First-principles data

r²SCAN gives Pb<sub>2</sub>MgSSe<sub>2</sub> [No. 44] a cell volume per atom of 25.6 Å³ per atom.
rev-vdW-DF2 gives AgAl<sub>4</sub> [No. 166] a cell volume per atom of 16.6 Å³ per atom.
GAM predicts that In<sub>4</sub>Sb<sub>3</sub>Se [No. 121] has a cell volume per atom of 38.6 Å³ per atom.
PET-OMAD-S (machine-learned potential) predicts that calcium sulfate [No. 31] has a cell volume per atom of 12.7 Å³ per atom. Experiment gives CaSO4 (Cmcm) a volume of 12.63 Å³/atom (diffraction).